DFT results

[LDA] NaAu2 (Fd-3m): volume = 19.4 Å³/atom; vs experimental value: volume = 20.16 Å³/atom (diffraction)
[PBE] δ-lithium aluminate: density = 3.394 g/cm³, mean distance to the nearest neighbour = 1.916 Å, lattice constant a = 3.910 Å, lattice constant c = 8.440 Å, mean distance from the Al site to its 6 nearest neighbours = 1.944 Å; vs experimental value: density = 3.51 g/cm³ (δ), a = 3.887, c = 8.3 Å (powder, diffraction)